Calculated properties

compound & symmetry & system & method & remark & net magnetic moment [μB/atom] & lab value \\
\hline
Ru$_2$LaKO$_6$ & P4/mmm, tetragonal & +6.75% shear, axes [100] and [001] & SCAN & doubtful & 0.00 & - \\
Zn$_2$Ti & P6$_3$/mmc, hexagonal & -1% uniaxial deformation along [11$\bar{2}$0] & DFT-PBE & - & 0.41 & - \\
Ge2FeTaO6 & P4/mmm & - & DFT-PBEsol & - & 0.24 & - \\
Fe3Ni2 & Fmmm & +1% biaxial strain in the (001) plane, other dimensions held & DFT-PBEsol & - & 1.69 & unstrained Fe0.6Ni0.4 (alloy, Fm-3m): saturation moment per atom 1.78 μB (magnetisation) \\
AuCrK$_2$F$_8$ & Immm, orthorhombic & - & DFT-r2SCAN & - & 0.25 & - \\
NiNb$_3$Se$_6$ & P6$_3$22, hexagonal & - & DFT-PBEsol & not the ground state & 0.11 & - \\
nickel oxide & - & 2D slab, uniaxial strain of +1.6% in the sheet plane, transverse to the shortest primitive vector & DFT-HSE06 & - & 0.72 & - \\
Sn$_3$Mn$_3$GeO$_8$ & P1, triclinic & - & DFT-r2SCAN & - & 0.00 & - \\
CuV2O6 & P-1 & - & DFT-PBEsol & - & 0.11 & - \\
Ni2SeO6 & P42/mnm & - & PBE+U & - & 0.22 & - \\
CoFeCr4S8 & F-43m & - & DFT-PBE & not the ground state; doubtful & 0.84 & - \\
CrTa$_2$N$_3$ & Immm, orthorhombic & - & DFT-PBE & - & 0.45 & - \\
ErS$_2$ & P4/nmm, tetragonal & - & LDA (VWN) & - & 0.92 & - \\
D022 GaMn$_3$ & - & - & DFT-PBEsol & - & 0.40 & saturation moment per atom 0.25 μB (tetragonal D0_22, approximate value) \\
CoAgNi & P3m1 & -1.5% uniaxial strain along [0001] & DFT-r2SCAN & doubtful & 0.00 & - \\
CaB$_2$MnO$_6$ & R$\bar{3}$, rhombohedral & - & DFT-r2SCAN & - & 0.30 & - \\